According to DFT (PBE), zinc-blende gallium bismuthide has a density of states N(E) averaged over approximately E_F ± 0.2 eV of 0.114 states/eV per atom, a polycrystalline shear modulus in the Voigt-Reuss-Hill approximation of 19.98 GPa, an aggregate Young's modulus Y (VRH) of 50.72 GPa, a c11 of 54.73 GPa, a c12 of 27.56 GPa and a c44 of 25.88 GPa.

At the DFT-LDA level, an atomically thin sheet of MoNbS4 (uniaxial strain of +3% in the sheet plane, transverse to the shortest primitive vector, no Poisson relaxation) shows a density of states N(E) averaged over approximately E_F ± 0.2 eV of 0.469 states/eV per atom.

At the RPBE level, LiLaIn6 [P4/mmm] shows a density of states N(E) averaged over approximately E_F ± 0.2 eV of 0.483 states/eV per atom.

At the DFT (PBE) level, N2TiZr [#166] ((0001)-plane biaxial strain: +1.6%, cell clamped out of plane) shows a density of states N(E) averaged over approximately E_F ± 0.2 eV of 0.402 states/eV per atom.

At the r2SCAN meta-GGA level, LiMoN2 [#160] (biaxially strained by +2% in the (10-10) plane) shows a density of states N(E) averaged over approximately E_F ± 0.2 eV of 0.616 states/eV per atom and a mean Fermi speed of 2.934 10⁵ m/s.

At the revTPSS level, Pb2TiReO6 [Fm-3m] (on the lattice of Ca2TiReO6) (remark: doubtful) shows a density of states N(E) averaged over approximately E_F ± 0.2 eV of 0.406 states/eV per atom.

At the DFT (PBE) level, hcp cobalt [#194] (biaxially strained by -3% in the (0001) plane) shows a density of states N(E) averaged over approximately E_F ± 0.2 eV of 0.918 states/eV per atom, a mean Fermi speed of 3.428 10⁵ m/s, a spin polarization near the Fermi level of -66.74 %, a maximum atom-resolved spin moment of 1.580 μ_B, an elastic strain energy of 32.81 meV/atom and an average of the two in-plane principal stresses (tension taken as positive) of -16.98 GPa. When unstrained Co (P63/mmc) is measured, the ordered moment is 1.71 μB (powder, for Co).

At the AM05 level, Al2Ta [#180] shows a density of states N(E) averaged over approximately E_F ± 0.2 eV of 0.683 states/eV per atom.

According to r2SCAN+rVV10, CuMg2O4Zn [#123] (lattice fixed to that of Mg2CdZnO4) has a density of states N(E) averaged over approximately E_F ± 0.2 eV of 0.201 states/eV per atom and a maximum atom-resolved spin moment of 0.135 μ_B.

At the DFT (PBE) level, NiCoSi2 [P21] shows a density of states N(E) averaged over approximately E_F ± 0.2 eV of 0.418 states/eV per atom.

At the PW91 level, SnSi2 [I4/mmm] (at 3 GPa) shows a density of states N(E) averaged over approximately E_F ± 0.2 eV of 0.443 states/eV per atom and a mean Fermi speed of 12.95 10⁵ m/s.

At the RPBE+SOC level, AgAl3 [#123] (lattice fixed to that of CuAl3) shows a density of states N(E) averaged over approximately E_F ± 0.2 eV of 0.316 states/eV per atom and a mean Fermi speed of 10.58 10⁵ m/s.

At the DFT (PBE) level, HfSSe3V [#6] shows a density of states N(E) averaged over approximately E_F ± 0.2 eV of 0.459 states/eV per atom, a spin polarization near the Fermi level of 74.92 % and a maximum atom-resolved spin moment of 1.242 μ_B.

According to DFT-LDA, fcc iridium [#225] has a density of states N(E) averaged over approximately E_F ± 0.2 eV of 0.889 states/eV per atom and a mean Fermi speed of 8.117 10⁵ m/s.

According to DFT (PBE), Ag2CuSn [#31] (under +4.5% shear between [001] and [100]) has a density of states N(E) averaged over approximately E_F ± 0.2 eV of 0.277 states/eV per atom, an elastic strain energy of 3.628 meV/atom and a shear stress τ of 1.477 GPa.

According to rVV10, Cr2CGe MAX phase [P63/mmc] has a density of states N(E) averaged over approximately E_F ± 0.2 eV of 0.973 states/eV per atom.